DFT results

crystal, space group, theory, volume [Å³/atom], measured
In2O3, Pbca, PBEsol, 12.5, In2O3 (R-3c): volume = 12.61 Å³/atom (diffraction)